Simulation summary

BaAuP (barium gold phosphide) (space group P63/mmc) / LDA / volume 24.4 Å3/atom
zinc blende BeTe / PBE / volume 22.7 Å3/atom
beta-MoB / PBEsol / volume 10.2 Å3/atom [measured: MoB (I41/amd): volume = 10.23 Å³/atom (diffraction)]
RhIrAl2 intermetallic (space group P4/mmm) / PBEsol / volume 13.2 Å3/atom
Sr3Ga3SiGe2H3 (space group R3) / LDA / volume 17.7 Å3/atom
B2 AgCd / PBEsol / volume 18.1 Å3/atom [measured: volume = 18.46 Å³/atom (diffraction)]
Pb3STe2 (space group P-3m1) / PBE / volume 32.3 Å3/atom
CaC2-type LaC2 / PET-OMat-S (machine-learned potential) / volume 17.1 Å3/atom [measured: volume = 16.95 Å³/atom (diffraction)]